First-principles data

According to mTASK, F replacing O (next to 1 H and 1 P) in ferroelectric RbH2PO4 (on 1 of 16 sublattice sites) has a maximum atom-resolved spin moment of 0.028 μ_B.
According to r2SCAN+rVV10, Mo substituting for Cr in CrCo7 (Fm-3m) (1 in 4) has a substitution energy of 0.1 eV.
According to r²SCAN, Y replacing Sc in Sc2S2Se (Immm) (on 1 of 18 sublattice sites) has a substitution energy of -0.4 eV.
According to GGA-PBEsol, the (110) face of La8Ag2Al intermetallic (C2/m) (14.8 Å thick) has a work function φ of 2.8 eV.
According to HSE06, the (11-20) face of MnHgSe2 (manganese mercury selenide) (R-3m) (8.4 Å thick) has a magnetic moment per atom of 0.8 μB/atom.
According to GGA-PBEsol, In3S4 (indium sulfide) (Cmmm) has a V/N of 22 Å3/atom. In the lab, In3S4 (Fd-3m) shows a volume of 22.02 Å³/atom (diffraction).
According to HISS, Pd replacing Ru in RuIr3 intermetallic (I4/mmm) (on 1 of 8 sublattice sites) has an average DOS within approximately ±0.4 eV of the Fermi level of 0.602 states/eV per atom.
According to HSE06, As replacing Se in a sheet of ScSbSeTe2 (on 1 of 4 sublattice sites) (remark: doubtful: it includes the strain energy of another functional's geometry) has a substitution energy of 2.0 eV.
At the r²SCAN level, Ni8N (nickel nitride) (Fm-3m) shows an average DOS within approximately ±0.2 eV of the Fermi level of 1.157 states/eV per atom, a degree of spin polarisation around EF of -50.01 % and a maximum atom-resolved spin moment of 0.829 μ_B.
According to HSE06, the (010) surface of MnFeGe (Pmmn) (5.7 Å film) has an average DOS within approximately ±0.2 eV of the Fermi level of 0.235 states/eV per atom, a degree of spin polarisation around EF of 3.98 % and a maximum atom-resolved spin moment of 4.313 μ_B.
At the r²SCAN level, Y3Pt intermetallic (Pnma) shows a unit cell dimension a of 7.038 Å, a b-axis lattice constant of 9.727 Å, a c-axis lattice parameter of 6.529 Å, a theoretical density of 6.863 g/cm3, a mean distance to the closest neighbouring atom of 2.826 Å and a minimum atomic pair distance r_min of 2.795 Å. Experimentally, it has a = 7.101, b = 9.584, c = 6.454 Å (powder X-ray diffraction, on the paper's own axes).
At the HSE06 level, Li replacing Mg in MgLa2MnO6 (magnesium lanthanum manganese oxide) (R-3) (on 1 of 4 sublattice sites) shows a calculated largest gap near EF of 3.561 eV, a calculated occupied-unoccupied gap of 0.000 eV, a total spin moment ms of the cell of 11 μ_B and a maximum atom-resolved spin moment of 2.922 μ_B.